Simulation summary

HSE06 run on Mg3CdB8 (space group P6/mmm) finished: calculated band gap = 0.00 eV
HSE12s run on Zr2VCo3 (space group R-3m) finished: calculated band gap = 0.00 eV
LDA run on Ti4SnN2O (space group Amm2) finished: calculated band gap = 0.00 eV
HSE06 run on NbMo3 (space group Fm-3m), (110) surface, 6.7 Å film finished: calculated band gap = 0.00 eV
HSE06 run on (100) Ti3CN2 surface (space group P4/nmm), 7.5 Å thick film finished: calculated band gap = 0.00 eV
PBEsol run on HfIrGe (space group Pnma) finished: calculated band gap = 0.00 eV [experimental value: band gap 0 eV (a metal, no gap)]
HSE06 run on Ti2GaGe3, (010)-oriented slab, slab thickness of about 11 Å, surface indexed in the ordered cell finished: calculated band gap = 0.00 eV
HSE06 run on (100) EuRh2Ge2 surface (space group I4/mmm), 8.2 Å thick film finished: calculated band gap = 0.00 eV